Formula & Symmetry & Method & Result & experiment \\
\hline
ferrosilite (ferrous metasilicate) & Pbca & LAK & lattice constant a 5.292 Å; lattice constant b 18.537 Å; lattice constant c 9.160 Å & a = 5.237, b = 18.418, c = 9.078 Å (297 K, diffraction, on the paper's own axes) \\
stannite copper cadmium tin selenide & I4̄2m & LDA & lattice constant a 5.736 Å; lattice constant c 11.287 Å & a = 5.826 Å (tetragonal) \\
KIn(TeO₃)₂ & Pnma & vdW-DF3-opt2 & lattice constant a 13.196 Å; lattice constant b 5.900 Å; lattice constant c 8.118 Å & a = 13.304, b = 5.834, c = 8.251 Å (298 K, diffraction, on the paper's own axes) \\
potassium tetraborate & P1̄ & r2SCAN & lattice constant a 6.500 Å; lattice constant b 9.599 Å; lattice constant c 10.398 Å; cell angle α 89.38 degrees; cell angle β 77.34 degrees; cell angle γ 78.80 degrees & - \\
eitelite Na₂Mg(CO₃)₂ & - & AM05 & lattice constant a 4.970 Å; lattice constant c 16.509 Å & a = 4.946, c = 16.422 Å (diffraction) \\
CsInCl3 & I4/m & r2SCAN & lattice constant a 17.081 Å; lattice constant c 11.098 Å & - \\
SrCd₂Sb₂ & P3̄m1 & MS2 & lattice constant a 4.713 Å; lattice constant c 7.822 Å & a = 4.709, c = 7.822 Å (diffraction) \\
α-quartz-type gallium arsenate & - & PBE+D3 & lattice constant a 5.003 Å; lattice constant c 11.533 Å & a = 4.986, c = 11.375 Å (α-quartz structure, 173 K, diffraction) \\
scheelite SrWO4 & I41/a & vdW-DF2 & lattice constant a 5.539 Å; lattice constant c 12.300 Å & a = 5.41, c = 11.92 Å (H0_4 type) \\
magnesium plumbide & Fm3̄m & rev-vdW-DF2 & lattice constant a 6.878 Å & a = 6.836 Å (300 K) \\
In4Te3 & Pnnm & HSE06+D3 & lattice constant a 12.586 Å; lattice constant b 15.238 Å; lattice constant c 4.424 Å & a = 12.749 Å (single crystal, single-crystal X-ray diffraction, on the paper's own axes) \\
Ba₂ZrS₄ & I4/mmm & PBEsol & lattice constant a 4.927 Å; lattice constant c 15.568 Å & a = 4.854, c = 15.911 Å (single crystal, 100 K, single-crystal X-ray diffraction) \\
tetragonal spinel lithium zinc niobate & - & revPBE+D3 & lattice constant a 6.081 Å; lattice constant c 8.356 Å & a = 6.079, c = 8.401 Å (spinel-type, tetragonal, powder) \\
LiSAF (LiSAF) & - & r2SCAN+rVV10 & lattice constant a 5.036 Å; lattice constant c 10.247 Å & a = 5.07, c = 10.19 Å (single crystal) \\
rubidium calcium fluoride & Pm3̄m & LDA & lattice constant a 4.348 Å & a = 4.45 Å (cubic perovskite) \\
γ-Ge3N4 & Fd-3m & optB88-vdW & lattice constant a 8.308 Å & a = 8.213 Å (powder, X-ray diffraction) \\